Computed values

Task: estimate the r2SCAN meta-GGA result for substitutional As on the P site (3-fold site) in NiPV [P-62m] (1 in every 9 substituted).
Answer: a-axis length 5.824 angstrom, unit-cell parameter c 3.554 angstrom, mean dopant-site bond length (CN = 3) 2.268 angstrom and relative variation of the volume per atom 1.250 %

Task: estimate the PET-OMAD-S (machine-learned potential) result for MoPt4W3 [Fmm2].
Answer: enthalpy of formation -0.28 eV atom⁻¹

Q: What does BLYP+D3(BJ) give for substitutional S on the O site (site 1 of 3) in O3Sr2Zn [Pnma] (1 in every 24 substituted) (remark: doubtful: it includes the strain energy of another functional's geometry)?
A: The energy of substitution is 1.88 eV.

Q: What does HISS give for substitutional Sn on the Si site (site 4 of 4) in Mo2Si3Ti3 [Amm2] (16.7% Sn doping)?
A: The D(E) averaged from about 0.4 eV below to about 0.4 eV above E_F is 0.405 states/eV per atom.

Task: estimate the PET-MAD-S 1.6 (machine-learned potential) result for CsPbIBr2 [Pmn21].
Answer: transverse acoustic velocity v_T in polycrystalline form 1.113 km s⁻¹ and Debye temperature Θ_D from the average sound velocity 107.2 K

Q: What does r2SCAN meta-GGA give for lanthanum scandate [R-3c]?
A: The average volume per atom is 13.4 Å³/atom.
Experiment gives LaScO3 (Pnma) a volume of 13.31 Å³/atom (diffraction).

Task: estimate the SevenNet-l3i5 (machine-learned potential) result for AuLaO3 [P21/m].
Answer: polycrystalline shear modulus in the Voigt-Reuss-Hill approximation 29.16 GPa, Young's modulus (Voigt–Reuss–Hill average) 79.11 GPa, Hill-averaged Poisson ratio 0.356, polycrystalline longitudinal sound velocity 4.082 km s⁻¹, transverse acoustic velocity v_T in polycrystalline form 1.929 km s⁻¹ and Debye temperature Θ_D from the average sound velocity 255.0 K

Task: estimate the WC result for Ag3Zn2F8 [C2/m] (remark: doubtful: it includes the strain energy of another functional's geometry).
Answer: enthalpy of formation -1.56 eV atom⁻¹

Task: estimate the HSE06 hybrid DFT result for the Ba2Bi2Sn (100) surface [P4/mbm] (21.0 Å slab) (remark: doubtful).
Answer: D(E) averaged from about 0.2 eV below to about 0.2 eV above E_F 0.327 states/eV per atom

Task: estimate the MACE-MPA-0 (machine-learned potential) result for substitutional In on the Cu site in eta-carbide-type Cu2OTi4 (1 in every 8 substituted).
Answer: energy of substitution 0.85 eV

Q: What does HSE06 hybrid DFT give for MoO8VW2 [Cmmm]?
A: The net magnetic moment μ is 0.25 μ_B/atom.

Task: estimate the HSE06 hybrid DFT result for the CuGe2O7Sr2 (100) surface [P-421m] (4.1 Å slab).
Answer: ionization energy 6.34 eV

Task: estimate the DFT (PBEsol) result for substitutional Pb on the In site in AlIn3O8Zn2 [R-3m] (1 in every 6 substituted) (remark: doubtful).
Answer: total spin moment per cell 0.113 Bohr magnetons and largest atomic spin magnetic moment 0.021 Bohr magnetons

Q: What does DFT-LDA give for neutral interstitial Bi in AsBiCa2 [P4/mmm] (relative to the pure elements, supercell of 32 atoms) (remark: doubtful: it includes the strain energy of another functional's geometry)?
A: The E_form is 1.27 eV.

Task: estimate the HSE12 result for substitutional Fe on the Hg site in Cu2HgSe4Si [Pmn21] (1 in every 4 substituted).
Answer: calculated max. energy gap near E_F 1.613 eV, calculated energy separation between the highest filled and lowest empty states 1.613 eV, total spin moment per cell 4 Bohr magnetons and largest atomic spin magnetic moment 3.646 Bohr magnetons

Task: estimate the DFT (PBEsol) result for a neutral La-on-Ag antisite (6-fold site) in Ag3LaSb2 [P-3m1] (36-atom simulation cell).
Answer: calculated energy separation between the highest filled and lowest empty states 0.000 eV